Calculated properties

At the r²SCAN level, Ba3Sr3As2PBr3 (Cm) shows a mean electronic relative permittivity of 5.139 and a long-wavelength refractive index (mean over directions) of 2.267. According to GGA-PBEsol, monoclinic Si₂Te₃S (No. 5) (remark: doubtful) has a mean electronic relative permittivity of 9.039, a mean lattice thermal conductivity at 300 K of 2.006 W/(m K), a mean lattice thermal conductivity at 300 K with a single isotope of each element of 2.049 W/(m K) and a long-wavelength refractive index (mean over directions) of 3.006. At the r²SCAN level, rock-salt BaTe shows a mean electronic relative permittivity of 5.299, a long-wavelength refractive index (mean over directions) of 2.302 and a birefringence (extraordinary less ordinary index) of 0.000. Experiment gives it an electronic permittivity of 5.66 (rock-salt) and a refractive index of 2.44 (cubic, at 589 nm, 298 K). According to GAM, ScCuO2 (P-421m) (remark: doubtful) has a mean electronic relative permittivity of 6.729 and a long-wavelength refractive index (mean over directions) of 2.594. According to HLE16, AgHfNbO5 (C2/c) has a mean electronic relative permittivity of 3.773 and a long-wavelength refractive index (mean over directions) of 1.942. At the GGA-PBEsol level, monoclinic ScGe₂SbSeS₄ (No. 8) (remark: doubtful) shows a mean electronic relative permittivity of 19.39 and a long-wavelength refractive index (mean over directions) of 4.403. At the GGA-PBEsol level, monoclinic Ca₅As₈ (No. 12) (remark: doubtful) shows a mean electronic relative permittivity of 13.82 and a long-wavelength refractive index (mean over directions) of 3.718. At the r²SCAN+D4 level, orthorhombic BaCa₂ZnO₄ (No. 65) shows a mean electronic relative permittivity of 4.101 and a long-wavelength refractive index (mean over directions) of 2.025. According to r²SCAN+D3(BJ)-ATM, rhombohedral NaBi₂TaO₆ (No. 146) (-3% isotropic strain within the (101̄0) plane) has a mean electronic relative permittivity of 5.131 and a long-wavelength refractive index (mean over directions) of 2.265. At the GGA-PBEsol level, CuAl2AsS2 (I-4m2) (remark: doubtful) shows a mean electronic relative permittivity of 7.713 and a long-wavelength refractive index (mean over directions) of 2.777. At the LDA level, SiO2 (C2221) shows a mean electronic relative permittivity of 2.237 and a long-wavelength refractive index (mean over directions) of 1.496. When SiO2 (amorphous) is measured, the electronic permittivity is 2.25 and the refractive index is 1.46 (glass). At the GAM level, Ca3AsF3 (P21/m) (remark: doubtful) shows a mean electronic relative permittivity of 4.482 and a long-wavelength refractive index (mean over directions) of 2.117. At the r²SCAN level, tetragonal BSb (No. 136) (remark: doubtful) shows a mean electronic relative permittivity of 10.33 and a long-wavelength refractive index (mean over directions) of 3.213. According to r²SCAN, orthorhombic BaSrI₂Br₂ (No. 31) has a mean electronic relative permittivity of 3.826 and a long-wavelength refractive index (mean over directions) of 1.956. According to r²SCAN+D3(BJ), rhombohedral ScIn₃AlN₅ (No. 160) (remark: doubtful) has a mean electronic relative permittivity of 6.703 and a long-wavelength refractive index (mean over directions) of 2.589. At the r²SCAN level, monoclinic AgGaS₂ (No. 12) shows a mean electronic relative permittivity of 7.360 and a long-wavelength refractive index (mean over directions) of 2.713. In the lab, AgGaS2 (chalcopyrite, I-42d) shows an electronic permittivity of 5.7 and a refractive index of 2.4 (mid-infrared). At the r²SCAN+D3(BJ) level, orthorhombic Al₄GeSiO₁₀ (No. 38) shows a mean electronic relative permittivity of 3.060 and a long-wavelength refractive index (mean over directions) of 1.749. At the GGA-PBEsol level, LaSeS (Cm) shows a mean electronic relative permittivity of 7.103 and a long-wavelength refractive index (mean over directions) of 2.665. At the AK13 level, orthorhombic RbYLuF₇ (No. 38) shows a mean electronic relative permittivity of 2.027 and a long-wavelength refractive index (mean over directions) of 1.424. According to GGA-PBEsol, MgCdZn4Se2Te4 (C222) (+3.6% shear strain between [100] and [010]) (remark: doubtful) has a mean electronic relative permittivity of 8.050 and a long-wavelength refractive index (mean over directions) of 2.837. At the GGA-PBEsol level, monoclinic Li₂CdGeSe₂Te₂ (No. 5) (remark: doubtful) shows a mean electronic relative permittivity of 7.847 and a long-wavelength refractive index (mean over directions) of 2.801. According to GGA-PBEsol, zinc-blende CdS (F-43m) (+4.5% shear strain between [001] and [110]) (remark: doubtful) has a mean electronic relative permittivity of 6.462 and a long-wavelength refractive index (mean over directions) of 2.542. Experimentally, unstrained CdS (hawleyite, F-43m) has a refractive index of 2.5 (at 589 nm). Experimentally, unstrained CdS (zincblende, F-43m) has an electronic permittivity of 5.27. According to EV93, monoclinic Cs₄HFBr₂ (No. 10) has a mean electronic relative permittivity of 2.530 and a long-wavelength refractive index (mean over directions) of 1.591. According to r²SCAN, triclinic AgInBr₂I₂ (No. 1) has a mean electronic relative permittivity of 3.662 and a long-wavelength refractive index (mean over directions) of 1.913. At the LDA level, ZnTe (F-43m) (remark: doubtful) shows a mean electronic relative permittivity of 9.499 and a long-wavelength refractive index (mean over directions) of 3.082. Experimentally, ZnTe (F-43m) has an electronic permittivity of 7.3 (optical dielectric constant) and a refractive index of 2.8 (zincblende, at 1030 nm). According to GGA-PBEsol, MgCdZnO3 (Cm) (remark: doubtful) has a mean electronic relative permittivity of 4.903, a mean lattice thermal conductivity at 300 K of 16.03 W/(m K), a mean lattice thermal conductivity at 300 K with a single isotope of each element of 16.72 W/(m K) and a long-wavelength refractive index (mean over directions) of 2.214. According to r²SCAN+D3(BJ)-ATM, rhombohedral Na₂LiInCl₆ (No. 146) has a mean electronic relative permittivity of 2.620, a long-wavelength refractive index (mean over directions) of 1.619 and a birefringence (extraordinary less ordinary index) of -0.062. According to GGA-PBEsol, MgZnSe2 (Cm) has a mean electronic relative permittivity of 5.927 and a long-wavelength refractive index (mean over directions) of 2.435. At the GGA-PBEsol level, monoclinic Zn₂Si₂P₂SbAs (No. 5) (remark: doubtful) shows a mean electronic relative permittivity of 13.12 and a long-wavelength refractive index (mean over directions) of 3.623. According to LDA, orthorhombic Mg₂CdZnO₄ (No. 47) (remark: doubtful) has a mean electronic relative permittivity of 4.556 and a long-wavelength refractive index (mean over directions) of 2.135. According to GGA-PBEsol, monoclinic InOF (No. 14) (remark: doubtful) has a mean electronic relative permittivity of 3.985 and a long-wavelength refractive index (mean over directions) of 1.996. At the r²SCAN level, trigonal ScF₃ (No. 164) shows a mean electronic relative permittivity of 2.634, a long-wavelength refractive index (mean over directions) of 1.623 and a birefringence (extraordinary less ordinary index) of 0.006. Experiment gives ScF3 (Pm-3m) a refractive index of 1.4 (single crystal, refractometry at 589 nm).